Crystal & Space group & System & Theory & Remark & Calculated bandgap [eV] & expt. \\
\hline
zirconium triselenide & P2_1/m & - & GFN1-xTB (tight binding) & doubtful: the gap is so narrow that the bands may be crossed or inverted & 0.09 & optical gap = 1.25 eV (ZrSe3 type) \\
CdB2HfO6 & R-3 & +0.8% biaxial strain in the (0001) plane & PBEsol & - & 3.84 & - \\
Sn2Mo2SSe7 & P3m1 & -1.6% biaxial strain in the (11-20) plane & LDA & - & 0.00 & - \\
ScBN2 & R3m & on the lattice of InBN2 & HSE06 & - & 3.48 & - \\
NiPtGeSi & Pmn2_1 & on the lattice of IrPtGeSi & AM05 & - & 0.00 & - \\
NaLi7O4 & P-43m & - & PBE+D4 & - & 4.38 & - \\
Ge3Si & Pmn2_1 & -0.75% uniaxial strain along [001] & r2SCAN & - & 0.41 & - \\
FeSi-type RuSi & P213 & +1.2% biaxial strain in the (001) plane & HSE06@PBE & doubtful: the step to a band edge, which was taken from another method's bands, may not hold here & 0.21 & unstrained RuSi (P213): band gap = 0.26 eV (electrical transport) \\
2H-copper indium oxide & - & - & HSE06 & - & 1.51 & - \\
Ga3As2Sb & Pm & on the lattice of Al3As2Sb & AM05 & - & 0.00 & - \\
TaVO5 & I4mm & - & PBEsol & doubtful: the gap is so narrow that the bands may be crossed or inverted & 0.13 & - \\
indium sesquitelluride & - & ultrathin sheet, on the lattice of Sb2Te3 & PBEsol & - & 0.00 & - \\
SrCo2As2 & I4/mmm & +6.75% shear strain between [001] and [110] & LDA & - & 0.00 & - \\
W3MoSe8 & P-6m2 & - & HSE06@PBE & - & 1.34 & - \\
GaAl2N3 & P3m1 & +2% uniaxial strain along [0001] & r2SCAN+D3(BJ) & - & 3.47 & GaAl2N3 (alloy, P63mc): band gap = 4.87 eV (film, optical transmittance and reflectance) \\
orthorhombic lanthanum dititanate & Cmc2_1 & +3% shear strain between [001] and [100] & LAK & - & 3.51 & unstrained La2Ti2O7 (layered perovskite, P21): band gap = 4.05 eV (powder, UV-Vis diffuse reflectance) \\
SMoO6 & P4/mbm & - & HSEsol & - & 0.77 & - \\
lead zirconate titanate 50/50 & Pmm2 & - & r2SCAN & - & 2.73 & - \\
Na3LiNb4O12 & C2 & -0.75% biaxial strain in the (001) plane & HSE06@PBE & - & 5.78 & - \\
ScInGaN3 & Cm & - & LDA & - & 1.42 & - \\
GaAl4P5 & Imm2 & - & PBE0@PBE & - & 2.90 & - \\
Li2MgSn & Fm-3m & - & LDA & - & 0.00 & - \\
In4GaAlAs6 & P3m1 & +2.4% biaxial strain in the (0001) plane & PBEsol & doubtful: the gap is so narrow that the bands may be crossed or inverted & 0.09 & - \\
CuFePt2F12 & P-1 & -2.25% uniaxial strain along [100], other dimensions held & PBEsol & - & 0.00 & - \\